First-principles data

PET-OMAD-S (machine-learned potential) run on SeTe₃Zn₄ in Amm2 finished: elastic Debye temperature θ_D = 226.9 K
GGA-PBEsol run on MoO₃-II (remark: doubtful) finished: electron effective mass m* = 0.83 m₀
GGA-PBE run on AlAs₃Ga₂ in P3m1, Cd atom occupying a Ga lattice site (Cd_Ga) (site 3 of 4), 1 out of 12 finished: a = 4.063 Å, unit-cell parameter c = 20.20 Å, average nearest-neighbor distance at the 4-coordinate dopant site = 2.616 Å, relative variation of the volume per atom = 0.954 %
GGA-PBE run on wurtzite GaN finished: calculated maximum bandgap in the neighbourhood of the Fermi energy = 1.706 eV, calculated energy gap between occupied and unoccupied states = 1.706 eV [experimental value: band gap 3.39 eV (wurtzite, 298 K)]
WC run on FeSb2 in Pnnm (remark: doubtful) finished: density of electronic states g(E) within roughly 0.2 eV on either side of the Fermi level = 0.451 states/eV per atom
HSE06 run on BiSb₃Se₂Te₄ in Cm, two-dimensional (2D) nanosheet, 3 ML (remark: doubtful) finished: ionization energy = 4.88 eV
r²SCAN+D3(BJ) run on Ga₂SSe in Cm finished: calculated band gap E_g = 1.71 eV
LDA run on ClOV in Pmmn, two-dimensional (2D) nanosheet, 1 ML finished: density of electronic states g(E) within roughly 0.2 eV on either side of the Fermi level = 0.965 states/eV per atom, spin polarization around the Fermi energy = 100 %, maximum local spin moment = 2.104 μB
GGA-PBEsol run on GeO₈SiTi₂ in Immm finished: atomic volume = 9.5 Å³/atom
GGA-PBEsol run on InPd₂Sb in P4/mmm finished: density of electronic states g(E) within roughly 0.4 eV on either side of the Fermi level = 0.371 states/eV per atom
GGA-PBEsol run on (110) FeMnNiPt surface in P4mm, 5.7-Å-thick slab finished: mean distance to the closest neighbouring atom = 2.472 Å, film thickness measured between the outermost atomic centers = 4.206 Å, separation of the closest pair of atoms = 2.360 Å
r²SCAN run on GeN₈Si₅ in Pm, neutral N interstitial (Nᵢ), 28-atom supercell finished: total magnetic moment per cell = 1 μB, maximum local spin moment = 0.592 μB
GGA-PBEsol run on (100) O₄VW surface in Cmmm, 6.6-Å-thick slab (remark: not the ground state) finished: density of electronic states g(E) within roughly 0.2 eV on either side of the Fermi level = 0.347 states/eV per atom, spin polarization around the Fermi energy = 41.23 %, maximum local spin moment = 0.856 μB
PET-OMat-S (machine-learned potential) run on C₃Ta₂V in Immm (remark: without LO-TO splitting) finished: highest Γ-point phonon frequency = 689 1/cm
GGA-PBEsol run on rock-salt CaTe in Fm-3m, (110) surface, 11.1 Å film finished: E_vac − E_CBM = 2.96 eV [experimental value: CaTe (Fm-3m): electron affinity 3.53 eV (temperature dependence of conductivity and thermionic emission)]
GFN1-xTB (tight binding) run on Ge7Si5 in Cm, neutral Si vacancy (site 4 of 5), 36-atom cell finished: calculated maximum bandgap in the neighbourhood of the Fermi energy = 0.208 eV, calculated energy gap between occupied and unoccupied states = 0.000 eV
revPBE run on WP in P-6m2, (11-20) surface, 9.6 Å film (remark: doubtful: it includes the strain energy of another functional's geometry) finished: E_surf = 2.27 J/m²
MACE-MPA-0 (machine-learned potential) run on BaO₆SrTi₂ in Pm, As atom occupying an O lattice site (As_O) (site 4 of 4), 1 out of 18 finished: energy of substitution = 7.66 eV
GGA-PBEsol run on zinc-blende AlP finished: atomic volume = 20.5 Å³/atom
MACE-MPA-0 (machine-learned potential) run on pyrochlore Ge₂In₂O₇, Mg atom occupying an In lattice site (Mg_In), 1 out of 8 finished: energy of substitution = -1.59 eV
GGA-PBEsol run on Hf₃N₈Si₃ in R3 finished: elastic tensor component C33 = 374.2 GPa, elastic tensor component C44 = 71.93 GPa, Poisson's ratio (Voigt–Reuss–Hill average) = 0.301, aggregate compressional wave velocity V_P = 5.840 km/s, shear sound speed (polycrystalline) = 3.118 km/s, elastic Debye temperature θ_D = 459.0 K
r²SCAN run on (100) CCo₂ surface in Pnnm, 4.3-Å-thick slab finished: total magnetic moment per atom = 0.64 μB per atom
PET-OMat-S+D3(BJ) (machine-learned potential) run on Lu3Pt2NiBi3 in Imm2 finished: atomic volume = 22.9 Å³/atom
HSE06@PBE run on Bi₂SSeTe in R3m, two-dimensional (2D) nanosheet, 2 ML finished: calculated E_g^dir = 0.855 eV
HSEsol run on MgCdTe2 in P3m1, As substituting for Te (next to 3 Cd and 1 Mg), 1 in 18 (remark: doubtful) finished: total magnetic moment per cell = 1 μB
GGA-PBE run on (010) Al₃CuPtTi surface in Amm2, 5.5-Å-thick slab finished: calculated band gap E_g = 0.00 eV
GGA-PBE run on AlNbO₈TaY in P2 (remark: doubtful: the cell and its end members may not have kept one structure) finished: energy relative to the composition-weighted average of Y₂TaNbO₈ and Al₂TaNbO₈ in their P2 forms = 64.57 meV atom⁻¹
RPBE run on B2 ScAl in Pm-3m, (110) surface, 21.3 Å film (remark: doubtful: it includes the strain energy of another functional's geometry) finished: E_surf = 1.13 J/m²
GGA-PBE run on O₆Sr₂TiZr in I4/m finished: atomic volume = 13.2 Å³/atom
GGA-PBE run on TiMo2Si6 in C222, neutral Ti vacancy, 36-atom cell, from the pure elements finished: defect formation energy = 3.05 eV
PET-OMat-S (machine-learned potential) run on AlAsGaSb in Pm finished: G_H = 32.03 GPa, VRH Young's modulus = 80.04 GPa, maximum zone-centre vibrational frequency of the computational cell = 347.4 1/cm, Poisson's ratio (Voigt–Reuss–Hill average) = 0.250, theoretical Vickers hardness (H_v, empirical model) = 4.836 GPa, aggregate compressional wave velocity V_P = 4.602 km/s
GGA-PBEsol run on Cd₄HgTe₅ in I-4 finished: formation enthalpy = -0.33 eV per atom